{"formula": "rhombohedral AlCuMo₃Nb₃", "sg": "R3", "xc": "MACE-MPA-0 (machine-learned potential)", "bulk modulus [GPa]": 185}
{"formula": "B2 NiBe", "xc": "CHGNet 0.3.0 (machine-learned potential)", "volume [Å³ per atom]": 8.8}
{"formula": "2H-silicon carbide", "sg": "P6₃mc", "case": "under biaxial strain of -0.75% in the (0001) plane", "xc": "PBEsol", "remark": "without LO-TO splitting", "top optical phonon [cm⁻¹]": 833, "experiment": "unstrained SiC (3-layer polytype, F-43m): highest zone-centre phonon 795 cm⁻¹ (Raman)"}
{"formula": "NiAuSn8", "sg": "C222", "xc": "PBEsol", "remark": "doubtful: the k-mesh, or the interpolation on it, may be too coarse", "lattice constant a [Å]": 6.401, "lattice constant b [Å]": 11.42, "lattice constant c [Å]": 6.427}
{"formula": "monoclinic Ge₄SSe₂Te", "sg": "Pm", "case": "under biaxial strain of +1% in the (001) plane", "xc": "rev-vdW-DF2", "hole mass (harmonic mean over directions) [m_e]": 0.394, "energy relative to the unstrained cell [meV/atom]": 1.183, "mean in-plane stress, positive in tension [GPa]": 0.822}
{"formula": "BiSbSeTe2", "sg": "Cm", "case": "-1% biaxial strain in the (001) plane", "xc": "PBE+D3(BJ)", "calculated smallest direct gap [eV]": 0.156}
{"formula": "rocksalt silver chloride", "case": "+3% strain along the [001] axis, no transverse cell relaxation", "xc": "r²SCAN", "mean distance to the nearest neighbour [Å]": 2.773, "shortest distance from Cl to its first shell of neighbours [Å]": 2.773, "longest distance from Cl to its first shell of neighbours [Å]": 2.856}
{"formula": "rhombohedral Sn₃SSe₅", "sg": "R3", "case": "under biaxial strain of +0.75% in the (0001) plane", "xc": "PET-OMAD-S+D3(BJ) (machine-learned potential)", "volume [Å³ per atom]": 23.1}
{"formula": "CrMnB8", "sg": "C2/m", "xc": "PBE", "density of states within about 0.2 eV of the Fermi level [states/eV per atom]": 0.168, "spin polarisation near the Fermi level [%]": 29.36, "largest spin moment on one atom [μB]": 0.571}
{"formula": "monoclinic Al₂Ga₃Mn₅", "sg": "C2/m", "case": "moments aligned ferromagnetically", "xc": "PBE", "energy of formation [eV per atom]": -0.20}
{"formula": "orthorhombic PbSi₂C₂Sn", "sg": "Imm2", "xc": "MACE-MPA-0 (machine-learned potential)", "energy of formation [eV per atom]": 0.21}
{"formula": "trigonal MoWSe₃Te", "sg": "P3m1", "xc": "PBE", "remark": "doubtful: it includes the strain energy of another functional's geometry", "energy of formation [eV per atom]": -0.44}
{"formula": "hexagonal MoWS₄", "sg": "P-6m2", "case": "at a pressure of 0.5 GPa", "xc": "rev-vdW-DF2", "volume [Å³ per atom]": 17.7}
{"formula": "InGa2AlSe6", "sg": "R3", "xc": "optB88-vdW", "volume [Å³ per atom]": 23.7}
{"formula": "trigonal Ta₂HfCN₂", "sg": "P-3m1", "xc": "MACE-MPA-0 (machine-learned potential)", "lowest optical phonon at the zone centre (negative if imaginary) [cm⁻¹]": 70.44}
{"formula": "hexagonal In₂CuNi₃", "sg": "P-6m2", "case": "at a pressure of 12 GPa", "xc": "PET-OMat-S (machine-learned potential)", "volume [Å³ per atom]": 13.2}